Cd2AsCl2 (P21/c): calculated and measured properties

Volume
- calculated, DFT (r2SCAN): 26.11 Å³/atom
- calculated, DFT-PBE: 27.48 Å³/atom
- calculated, r2SCAN+rVV10: 25.47 Å³/atom
- measured: 25.63 Å³/atom (diffraction)